In3GaSe2S2 (P3m1), +4.5% biaxial strain in the (0001) plane, other dimensions held; DFT (LDA) (remark: doubtful: the gap is so narrow that the bands may be crossed or inverted); computed electronic band gap 0.12 eV
HfMoSi (hafnium molybdenum silicide) (Ima2); DFT-PBEsol; E_f -0.59 eV per atom
Sn2Si3 (Cm), +2% biaxial strain in the (001) plane; SevenNet-0 (machine-learned potential) (remark: without LO-TO splitting); ω_max(Γ) 430 1/cm
Cs2HgInBr6 (cesium mercury indium bromide) (P4/mmm); PBE+D3(BJ); computed electronic band gap 0.00 eV
KLaSn2O6 (potassium lanthanum tin oxide) (P4/mmm), +2% strain applied along the [001] axis; PBE+D3(BJ); conduction-band effective mass 0.21 mₑ
SbAlP2 (P-4m2); r2SCAN+D3(BJ); mean density of states in a window of roughly ±0.2 eV centred on EF 0.332 states/eV per atom; mean Fermi velocity ⟨vF⟩ 5.262 10⁵ m/s
Sc2GeSiO7 (Cm), (001) in-plane biaxial strain of -3%; DFT-PBEsol; mean biaxial stress (tension positive) -6.072 GPa
wurtzite GaAs, (10-10) in-plane biaxial strain of +2%; DFT-PBE; lowest optical phonon frequency at Γ (imaginary shown as negative) 57.58 1/cm
ordered Ge2.5Si0.5N4 (F-43m), (001) in-plane biaxial strain of -1%; GLLB-SC; computed minimum direct energy gap 3.676 eV
fluorite-type Al2Cu (Fm-3m), (001) in-plane biaxial strain of -1.5%; SCAN; mean density of states in a window of roughly ±0.2 eV centred on EF 0.267 states/eV per atom; mean Fermi velocity ⟨vF⟩ 11.80 10⁵ m/s
wurtzite GaN (P63mc), +3% biaxial strain in the (11-20) plane, other dimensions held; DFT-PBE (remark: without LO-TO splitting); ω_max(Γ) 603 1/cm [measured: unstrained GaN (P63mc): highest zone-centre phonon = 692 cm⁻¹ (300 K, inelastic x-ray scattering)]
ordered PbS0.5Te0.5 (P3m1); GW (G₀W₀@PBE); computed minimum direct energy gap 0.412 eV
PdNi3SiGe3 (Pm), +2.4% uniaxial strain along [100]; DFT (LDA); a 5.458 Å; b 3.372 Å; lattice parameter c 5.774 Å; ρ_calc 8.259 g/cm^3; average distance from each atom to its closest neighbor 2.334 Å; shortest bond length from Ni to its first coordination sphere 2.276 Å
Ba2RuTaO6 (P4/mmm), +1% biaxial strain in the (001) plane; DFT-HSE06; highest spin magnetic moment among all atomic sites 0.785 μ_B
MgLu2S4 (I-42d); MACE-MPA-0+D3(BJ) (machine-learned potential); average volume per atom 18.7 A^3/atom [measured: MgLu2S4 (Fd-3m): volume = 23.44 Å³/atom (diffraction)]
Ga6P2As3Sb (Cm), under +4.5% shear between [100] and [010]; DFT-PBEsol; E_strain 5.216 meV atom⁻¹; τ_shear 1.630 GPa